DFT results

When the Mg-Y-Co compound Mg3Y4Co2 (P2/m, no. 10) (-1.5% uniaxial strain parallel to [100]) is calculated with SevenNet-0 (machine-learned potential), the strain energy Es is 0.704 meV/atom and the uniaxial stress σ (positive in tension) is -0.653 GPa.
We ran LDA on Sr3V2O8 (R-3m) (+2% biaxial strain in the (10-10) plane, other dimensions held) and found that its calculated Eg is 3.60 eV. When unstrained Sr3V2O8 (R-3m) is measured, the band gap is 3.45 eV (powder, 295 K, UV-visible diffuse reflectance).
When TiMo2S6 (titanium molybdenum sulfide) (Cm, no. 8) ((100) plane strained biaxially by -2%) is calculated with LDA, the calculated Eg is 0.00 eV.
We ran HSE06 on Co6CdHg2Si3 (cobalt cadmium mercury silicide) (Cmmm, no. 65) (remark: doubtful: it includes the strain energy of another functional's geometry) and found that its formation energy from the elements is 0.12 eV/atom.
When rhombohedral phosphorus ((0001) plane strained biaxially by -1%) is calculated with r2SCAN+rVV10, the mean atomic volume is 15.7 Å^3/atom. As measured, unstrained P (Cmce) has a volume of 19.03 Å³/atom (293 K, diffraction).
When the Ag-In-Sn compound Ag12In3Sn (P4/mmm, no. 123) is calculated with r2SCAN+D3(BJ), the near-Fermi-level density of states (DOS, window half-width ≈ 0.4 eV) is 0.281 states/eV per atom.
When Ni3Sb (P63/mmc) (at 5 GPa) is calculated with r²SCAN, the unit cell dimension a is 5.188 Å, the length of lattice vector c is 4.203 Å, the density ρ is 10.10 g cm⁻³, the avg. NN distance rNN is 2.544 Å, the shortest center-to-vertex distance in the Sb coordination polyhedron is 2.594 Å and the longest center-to-vertex distance in the Sb coordination polyhedron is 2.603 Å.
When Sb4N6O (Pnnm, no. 58) is calculated with MACE-MPA-0 (machine-learned potential), the mean atomic volume is 23.0 Å^3/atom.
We ran HSE06 on Hf6InGaN (hafnium indium gallium nitride) (F-43m, no. 216) and found that its calculated Eg is 0.00 eV.
When Mg6SSeTe4 (P3m1, no. 156) ([0001]–[11-20] shear strain: +3.38%) is calculated with GGA-PBEsol, the electron effective mass m* is 0.23 m_e.
When the Hf-Rh-Sn compound Hf6RhSn2 (P-62m, no. 189) is calculated with r2SCAN+rVV10, the near-Fermi-level density of states (DOS, window half-width ≈ 0.2 eV) is 0.676 states/eV per atom.
We ran GGA-PBEsol on Y3Mn4Ge4 (yttrium manganese germanide) (Immm, no. 71) and found that its formation energy from the elements is -0.50 eV/atom.